According to r2SCAN+rVV10, TiMnIr₂ intermetallic (space group No. 225) has a calculated band gap of 0.00 eV.

At the DFT-r2SCAN level, TaBS₄ (space group No. 141) shows a net moment of 0.00 μB per atom.

At the DFT-r2SCAN level, hafnium indium carbide MAX phase shows a shear modulus of 101 GPa and a Young's modulus of 244 GPa.

According to DFT-r2SCAN, La2CoMnO6 (space group Pmma) has a density of 6.93 g/cm³, an energy above competing phases of 25 meV/atom, a cohesive energy of 6.09 eV/atom and a states at Fermi level of 0.10 per eV per atom.

At the DFT-PBE level, ZrPdAuZn (space group F-43m) shows a net moment of 0.00 μB per atom.

In the lab, CsFeO2 (Pbca) shows an ordered moment of 3.9 μB (for Fe, neutron powder diffraction). At the DFT-r2SCAN level, CsFeO₂ (cesium iron oxide) (space group No. 92) shows a largest atomic moment of 3.48 μB, a magnetisation of 0.00 T and a lead of parallel spins over the best other order of -501 meV per magnetic atom.

At the DFT-r2SCAN level, LiCuZr₂S₄ (lithium copper zirconium sulfide) (space group No. 10) shows an energy of formation of -1.47 eV per atom.

At the DFT-HSE06 level, K₄PdP₂I₂ (space group No. 63) shows a calculated band gap of 2.10 eV.

According to DFT-r2SCAN, PbBiO₂F (space group No. 31) has an energy of formation of -1.66 eV per atom.

At the r2SCAN0 level, Li₂CaMgF₆ (lithium calcium magnesium fluoride) (space group No. 146) shows a calculated band gap of 11.19 eV.

According to DFT-r2SCAN, Cs₂Be₂O₃ (cesium beryllium oxide) (space group No. 14) has a calculated band gap of 3.80 eV.

According to DFT-r2SCAN, Li₃Ru₆Zn₂P₆ (lithium ruthenium zinc phosphide) (space group No. 107) has an energy of formation of -0.64 eV per atom.

At the DFT-PBE level, beryllium tetraboride (space group No. 36) shows a volume of 6.7 Å³ per atom.

At the DFT-HSE06 level, SrWO4 (space group Cmcm) shows a calculated least direct gap of 6.24 eV.

According to DFT-PBE, CsOH·2H₂O (space group No. 99) (compare: structure) has a band gap in PBE of 4.40 eV.

According to r2SCAN+U+rVV10, WRe₃N₄Cl₈ (space group No. 5) has a volume of 19.5 Å³ per atom.

At the r2SCANh level, KBaYCl6 (space group P-6) shows a calculated least direct gap of 5.63 eV and a density of 3.44 g/cm³.

According to r2SCAN+rVV10, TlAgCd₂Se₄ (thallium silver cadmium selenide) (space group No. 8) has a density of 6.21 g/cm³, an energy above competing phases of 32 meV/atom and a cohesive energy of 2.82 eV/atom.

In experiments on VPO4 (Cmcm), the volume is 10.65 Å³/atom (diffraction). At the r2SCAN+U level, CrVO4-type vanadium(III) phosphate shows a volume of 10.8 Å³ per atom.

At the DFT-r2SCAN level, Fe4OsRh3 (space group Im-3m) shows an energy of formation of -0.10 eV per atom.

According to DFT-HSE06, CaZnF4 (space group I41/a) has a calculated least direct gap of 7.62 eV, a density of 3.87 g/cm³ and an energy above competing phases of 6 meV/atom.

According to DFT-r2SCAN, BaMg2P2 (space group P-3m1) has a shear modulus of 41 GPa and a Young's modulus of 98 GPa.

At the DFT-r2SCAN level, gallium(III) telluride (space group No. 9) shows a volume of 32.1 Å³ per atom.

According to DFT-r2SCAN, SrZnSi₂N₄ (space group No. 190) has a density of 4.14 g/cm³, an energy above competing phases of 1 meV/atom and a cohesive energy of 5.15 eV/atom.